First-principles data

## h-MgO (P63/mmc), (11-20) surface, 8.7 Å film
MACE-MPA-0 (machine-learned potential) results
surface energy γ: 1.08 J/m²
experiment: MgO (Fm-3m): mean surface energy = 1.04 J/m² (powder, heat of solution)

## PdPtSi2 (Pmc21)
PBE results
remark: doubtful: it includes the strain energy of another functional's geometry
enthalpy of formation: -0.57 eV per atom

## TiSeTe (P3m1, #156)
LDA results
mean atomic volume: 23.0 A^3/atom

## In₂GaAlN₄ (P3m1), Al_{Ga}× center, 32-atom cell, from the pure elements
PBEsol results
remark: doubtful: it includes the strain energy of another functional's geometry
formation energy E$_{f}$: -1.59 eV

## SrAu2O4 (I41/a), neutral Au vacancy, 28-atom cell
r2SCAN results
total spin moment per cell: 3.001 Bohr magnetons
largest single-site spin moment (m$_{max}$): 0.556 Bohr magnetons

## InGaSe2 (R3m)
PBEsol+D3(BJ) results
remark: doubtful: it includes the strain energy of another functional's geometry
enthalpy of formation: -0.44 eV per atom

## half-Heusler SnCuMg, V$_{\mathrm{Cu}}^{0}$, 24-atom cell, μ$_{i}$ = μ$_{i}$(pure element)
PBE results
remark: doubtful
formation energy E$_{f}$: 0.75 eV

## Ag$_{3}$Ca$_{3}$AsP$_{2}$ (P3, #143), V$_{\mathrm{P}}^{0}$ (next to 3 Ag and 6 Ca), supercell of 27 atoms
HSE06 results
largest single-site spin moment (m$_{max}$): 0.035 Bohr magnetons

## MgZnO2 (Cm)
HSE06@PBE results
calculated E$_{g}$: 3.73 eV
experiment: Mg0.5Zn0.5O (alloy): band gap = 4.5 eV (film, metastable solid solution)

## rhombohedral germanium monoselenide, nanosheet, 2-layer stack
HSE06@PBE results
calculated smallest direct gap: 2.083 eV
experiment: GeSe (Pnma): smallest direct gap = 1.52 eV (nanostructure, 4 layers, diffuse reflectance)

## InScN$_{2}$(001) (I4$_{1}$/amd, #141), 9.1 Å thick film
PBEsol results
surface energy γ: 1.11 J/m²

## VMo$_{2}$S$_{4}$Se$_{2}$ (Cm, #8), nanosheet, 2-layer stack
r2SCAN results
calculated E$_{g}$: 0.00 eV

## WSeTe (P3m1), Bi substituting for Te (site 4 of 4), 25% Bi
PBE+D3(BJ) results
lattice parameter a: 3.353 angstrom
c-axis length: 27.02 angstrom
⟨d$_{NN}$⟩ (dopant site, 3-fold coordination): 2.953 angstrom
relative variation of the volume per atom: 0.280 %

## Al$_{2}$AsSb (P3m1, #156)
PBEsol results
remark: without LO-TO splitting
highest-frequency Γ mode without LO–TO splitting: 354 cm^-1

## NiFe$_{2}$NO(110) (I4mm, #107), 7.9 Å thick film
LDA results
DOS within ~0.2 eV of E$_{F}$: 1.038 states/eV per atom
spin polarization near the Fermi level: -35.60 %
largest single-site spin moment (m$_{max}$): 3.453 Bohr magnetons

## TiZrBa$_{2}$O$_{6}$ (Pmm2, #25), In$_{\mathrm{Ti}}$, 1/4 substitution
r2SCAN results
total spin moment per cell: 1 Bohr magnetons
largest single-site spin moment (m$_{max}$): 0.127 Bohr magnetons